Simulation summary

optB88-vdW predicts that ordered PtGe0.5Si0.5 (Pmn21) (+1.2% [001]/[100] shear strain) has a density of states N(E) averaged over approximately EF ± 0.2 eV of 0.236 states/eV per atom.

MACE-MPA-0 (machine-learned potential) gives Mg2LaTaO6 (R-3) (+2% (0001) biaxial strain) a mean atomic volume of 13.5 Å3/atom.

rev-vdW-DF2 predicts that ordered CdGeS0.5Se0.5Te (Pm) has a total DOS at the Fermi energy of 0.147 states/eV per atom.

DFT-LDA predicts that ZnCl2 (R-3m) has a mean atomic volume of 19.8 Å3/atom. In experiments on ZnCl2 (P21/c), the volume is 25.33 Å³/atom (diffraction).

DFT (PBEsol) gives IrMoO5 (Amm2) (ε_biax = +1.6% in the (001) plane, all other strains zero) a mean distance to the closest neighbouring atom of 1.904 Å, a shortest bond length from Ir to its first coordination sphere of 1.907 Å and a longest Ir–neighbour distance in the first coordination sphere of 2.046 Å.

MACE-MPA-0 (machine-learned potential) predicts that ordered MgSn0.5Si0.5O3 (R3) has a Voigt–Reuss–Hill shear modulus of 84.71 GPa, an E_VRH of 214.9 GPa, an elastic stiffness coefficient c11 of 322.9 GPa, an elastic stiffness coefficient c12 of 125.0 GPa, an elastic stiffness coefficient c13 of 66.61 GPa and an elastic stiffness coefficient c33 of 253.7 GPa.

PET-OMat-S (machine-learned potential) gives CoCu (P4/nmm) a min. optical phonon freq. at Γ (imag. as negative) of 131.4 cm^-1.

r²SCAN+D4 gives ordered Mg0.2Hg0.8S (I-4) a harmonic mean of the directional hole effective masses of 0.207 m_e.

MACE-MPA-0 (machine-learned potential) predicts that RuRhCo8 (P3m1) (remark: without LO-TO splitting) has an ω_max(Γ) of 250 cm^-1.

DFT (PBEsol) predicts that 2H-GaAs (+2% (10-10) biaxial strain) has a lattice constant c of 6.706 Å, a volumetric mass density of 5.153 g/cm³, a mean distance to the closest neighbouring atom of 2.454 Å, a shortest bond length from Ga to its first coordination sphere of 2.454 Å, a longest Ga–neighbour distance in the first coordination sphere of 2.497 Å and an out-of-plane strain ε⊥ for the (10-10) orientation of -1.054 %. Experimentally, unstrained GaAs (F-43m) has a density of 5.32 g/cm³ (semi-insulating). Experimentally, unstrained GaAs (P63mc) has a = 3.989, c = 6.564 Å (powder).

DFT (r2SCAN) gives Ag3In3Sn2 (Pmm2) (at a pressure of 1 GPa) a mean atomic volume of 22.9 Å3/atom.

DFT (r2SCAN) predicts that ordered Si0.5Sn0.5 (R-3m) has an elastic stiffness coefficient c13 of 35.66 GPa, an elastic stiffness coefficient c33 of 128.9 GPa, an elastic stiffness coefficient c44 of 30.24 GPa, a ν_VRH of 0.285, a Vickers hardness (empirical model) of 4.250 GPa and an aggregate compressional wave velocity VP of 4.564 km/s.

PBEsol0 gives TiO2 (P3121) (at a pressure of 5 GPa) a calculated band gap of 5.85 eV. As measured, TiO2 (anatase, I41/amd) at ambient pressure has a band gap of 3.3 eV (298 K, stated as direct).

PET-OMat-S (machine-learned potential) predicts that HfMoSi2C4 (P3m1) has an incompressibility of 182 GPa.

LAK gives PbSrHfNbO6 (F-43m) (remark: doubtful: it includes the strain energy of another functional's geometry) a formation energy of -2.98 eV/atom.

DFT-LDA predicts that MoNi (P4/mmm) (+0.8% (001) biaxial strain) has a density of states N(E) averaged over approximately EF ± 0.2 eV of 1.054 states/eV per atom, a Fermi-surface average of vF of 3.925 10⁵ m/s, a strain energy Es of 1.284 meV/atom and an average in-plane stress (σxx + σyy)/2 (tensile > 0) of 2.612 GPa.

WC gives NbW3Se6Te2 (Pm) (+1.6% [010] uniaxial strain, lateral dimensions fixed) (remark: doubtful) a density of states N(E) averaged over approximately EF ± 0.4 eV of 0.273 states/eV per atom.

revTPSS gives LaTi3Si4 (Pm) a density of states N(E) averaged over approximately EF ± 0.2 eV of 0.557 states/eV per atom.

PET-OMAD-S (machine-learned potential) predicts that K3TaO8 (I-42m) (+0.75% (001) biaxial strain) has a mean atomic volume of 15.1 Å3/atom.

PET-OMat-S (machine-learned potential) predicts that Sn3Ge2Si (Imm2) has a min. optical phonon freq. at Γ (imag. as negative) of 55.72 cm^-1.

DFT (PBEsol) gives Ti3MoSi3Ge (Pm) (uniaxial strain ∥ [100]: -1%) (remark: doubtful: it relaxed to a cell whose proportions differ from the given one's by over 8%) a mean atomic volume of 14.4 Å3/atom.

DFT (PBE) predicts that YAl3In2N6 (P3m1) (on the lattice of YAl3Ga2N6) has a calculated minimum vertical band gap of 1.505 eV.

PET-OMat-S (machine-learned potential) gives CoB (Pnma) (-1.2% uniaxial strain along [010]) a mean atomic volume of 7.7 Å3/atom. In the lab, unstrained CoB (Pnma) shows a volume of 7.86 Å³/atom (diffraction).

MACE-MPA-0 (machine-learned potential) predicts that W2MoSi6 (C2/m) (+0.5% (010) biaxial strain) has a mean atomic volume of 13.6 Å3/atom.